First-principles data

Within PET-MAD-S 1.6 (machine-learned potential), triclinic CdMgSeS (space group P1) is found to have a G<sub>VRH</sub> of 15.82 GPa, a VRH-averaged elastic modulus E of 42.90 GPa, a highest zone-center phonon frequency of the computed cell of 352.8 cm⁻¹, a mixing energy relative to MgCdS<sub>2</sub> and MgCdSe<sub>2</sub> in the P1 structure of -3.851 meV/atom, a ν<sub>VRH</sub> of 0.356 and a longitudinal wave velocity of the polycrystalline aggregate of 4.148 km s⁻¹.
Within HSE06 hybrid DFT, orthorhombic ordered Sc<sub>0.75</sub>In<sub>0.25</sub>N (space group Cmmm) (+3% equibiaxial strain in (001)) is found to have a calculated minimum direct energy gap of 1.726 eV.
rhombohedral CuFeSr<sub>2</sub>O<sub>6</sub> (space group R-3) was studied in HSE06 hybrid DFT (remark: doubtful), where its formation energy from the elements equals -1.6 eV per atom.
Within r2SCAN meta-GGA, trigonal VInCaF<sub>6</sub> (space group P312) (-2.25% [0001] uniaxial strain) is found to have a largest local magnetic moment (spin contribution) of 1.650 Bohr magnetons.
Within optB88-vdW, monoclinic GaCu<sub>3</sub>Ca<sub>2</sub> (space group Cm) (remark: doubtful: it includes the strain energy of another functional's geometry) is found to have a formation energy from the elements of -0.3 eV per atom.
tetragonal AlFeMnMo (space group P4mm) ((100)-plane biaxial strain: +3.6%, cell clamped out of plane) was studied in HSEsol, where its calculated energy gap equals 0.0 eV.
Within OFR2, tetragonal AuRu (space group P4/nmm) (cell parameters taken from NiAu) is found to have a calculated energy gap of 0.0 eV.
Within mBEEF, triclinic Cd<sub>2</sub>Hg<sub>2</sub>Se<sub>2</sub>TeS (space group P1) is found to have a cell volume per atom of 30 Å3/atom.
monoclinic AlInLi<sub>2</sub>Se<sub>2</sub>S<sub>2</sub> (space group C2) was studied in MACE-MPA-0 (machine-learned potential), where its formation energy from the elements equals -1.0 eV per atom.
Experiment gives unstrained BN (F-43m) a volume of 5.91 Å³/atom (diffraction). Within GFN1-xTB (tight binding), c-boron nitride (-1% equibiaxial strain in (111)) is found to have a cell volume per atom of 6 Å3/atom.
Within HSE06 hybrid DFT, tetragonal ordered Zr<sub>0.25</sub>Ti<sub>0.75</sub>Au (space group P4mm) is found to have an electronic density of states near the Fermi level (within about 0.2 eV) of 0.429 states/eV per atom.
Within SevenNet-l3i5 (machine-learned potential), tetragonal Ga<sub>2</sub>Zn<sub>2</sub>Y (space group I4/mmm) is found to have a cell volume per atom of 19 Å3/atom.
Within optB88-vdW, MoSi2-type AlCr<sub>2</sub> (+1.6% equibiaxial strain in (110)) is found to have an electronic density of states near the Fermi level (within about 0.2 eV) of 0.868 states/eV per atom, a ⟨v<sub>F</sub>⟩ of 2.710 10⁵ m/s, a ΔE vs. the undeformed cell of 6.897 meV/atom and an average in-plane stress (tensile positive) of 5.438 GPa.
Within HSE06 hybrid DFT, monoclinic Al<sub>2</sub>RbKS<sub>4</sub> (space group Pm) is found to have a highest zone-center phonon frequency of the computed cell of 541.1 cm⁻¹.
orthorhombic Nb<sub>3</sub>HfCN<sub>2</sub> (space group Imm2) was studied in mTASK, where its electronic density of states near the Fermi level (within about 0.2 eV) equals 0.388 states/eV per atom.
Within mBEEF, orthorhombic SnZn<sub>2</sub>BaGe (space group Imm2) is found to have a formation energy from the elements of -0.4 eV per atom.
RbLiH2I4 (space group I222) was studied in GGA-PBEsol, where its lowest optical-branch frequency at the BZ center (negative for an imaginary mode) equals 22.16 cm⁻¹, its ⟨ε<sub>∞</sub>⟩ equals 3.634 and its orientationally averaged refractive index in the long-wavelength limit equals 1.906.
Within GGA-PBEsol, orthorhombic Mg<sub>2</sub>BaO<sub>3</sub> (space group Immm) (8 GPa) is found to have an ε(0) of 14.
Within rVV10, W2SnMoS8 (space group P3m1) is found to have a bulk modulus B<sub>0</sub> of 54 GPa.
orthorhombic Zn<sub>2</sub>MgBa (space group Amm2) was studied in rev-vdW-DF2 (remark: doubtful: it includes the strain energy of another functional's geometry), where its formation energy from the elements equals -0.1 eV per atom.
rhombohedral CaB<sub>2</sub>SiO<sub>6</sub> (space group R-3) was studied in HSE06 hybrid DFT (remark: without LO-TO splitting), where its highest phonon wavenumber at q = 0 (without LO–TO splitting) equals 1285 cm⁻¹.
Within DFT-LDA, Hg3Zn4Te7 (space group I-4m2) is found to have a calculated minimum direct energy gap of 0.197 eV.
triclinic Cd<sub>2</sub>CuAs<sub>2</sub>O<sub>8</sub> (space group P-1) was studied in r2SCAN meta-GGA, where its density equals 5.302 g/cm³, its mean NN distance equals 1.793 Å, its a-axis length equals 4.937 Å, its unit-cell edge length b equals 5.744 Å, its unit cell dimension c equals 6.993 Å and its average of the 5 shortest interatomic distances from the Cd site equals 2.270 Å.
monoclinic Sn<sub>3</sub>Cd<sub>7</sub> (space group C2/m) was studied in GGA-PBEsol, where its formation energy from the elements equals 0.0 eV per atom.